GGA-PBE run on Hf2SnNbO8 (Amm2) (remark: doubtful: it includes the strain energy of another functional's geometry) finished: formation energy = -2.7 eV per atom
MS2 run on galena (PbS) (Fm-3m) finished: volume = 26 Å³ per atom; vs experiment: volume = 26.06 Å³/atom (250 K, diffraction)
GGA-PBEsol run on Ca3Ru2O7 (I4/mmm), on the lattice of Sr3Ru2O7 (remark: doubtful) finished: largest spin moment on one atom = 1.075 μB; vs experiment: unstrained Ca3Ru2O7 (orthorhombic double-layered perovskite, AF-b phase, Cmc21): ordered moment = 1.8 μB (single crystal, for Ru, 3.5 K, magnetic neutron diffraction)
r2SCAN+D3(BJ) run on BiAlO3 (R-3c) finished: volume = 11 Å³ per atom